{"compound": "indium disilicate", "space_group": "No. 12", "system": "ε_[001] = +2%, uniaxial", "method": "GGA-PBEsol", "volume [Å³ per atom]": 12.1, "expt.": "unstrained In2Si2O7 (C2/m): volume = 11.89 Å³/atom (300 K, diffraction)"}
{"compound": "As4Ca3Cd2Cu2", "space_group": "No. 164", "method": "r²SCAN", "volume [Å³ per atom]": 21.7}
{"compound": "calcium trisulfide", "space_group": "No. 113", "method": "LDA", "volume [Å³ per atom]": 18.6}
{"compound": "InTe2Y", "space_group": "No. 38", "method": "LDA", "volume [Å³ per atom]": 27.0}
{"compound": "Ga2AlBSb4", "space_group": "P-42m", "method": "r²SCAN", "volume [Å³ per atom]": 26.1}
{"compound": "AlAs3B4N2", "space_group": "No. 160", "method": "HSE", "volume [Å³ per atom]": 11.6}
{"compound": "AuMgO2", "space_group": "No. 12", "method": "HSE", "volume [Å³ per atom]": 12.1}
{"compound": "AlBNP", "space_group": "Pmm2", "system": "-2% biaxial strain in the (010) plane", "method": "LDA", "volume [Å³ per atom]": 10.7}
{"compound": "MgCdHgZnTe4", "space_group": "Pm", "method": "HSE", "volume [Å³ per atom]": 33.3}
{"compound": "InTaSe4", "space_group": "P2/c", "method": "GGA-PBEsol", "volume [Å³ per atom]": 24.1}
{"compound": "GaAl3AsSb3", "space_group": "P3m1", "method": "r2SCAN+SOC", "volume [Å³ per atom]": 27.8}
{"compound": "AuCu4La", "space_group": "No. 216", "method": "r²SCAN", "volume [Å³ per atom]": 15.8}